First-principles data

1. Sr2TiO3F2 (space group P4/nmm): HSE06 computed bandgap energy 3.96 eV [expt.: band gap 3.36 eV (powder, 295 K, diffuse reflectance)]
2. Fe(CN)2 (space group P-31m): r2SCAN density ρ 2.80 g/cm^3, energy relative to the most stable decomposition products 282 meV per atom, cohesive energy of the solid 5.67 eV per atom [expt.: Fe(CN)2 (amorphous): density 1.6 g/cm³]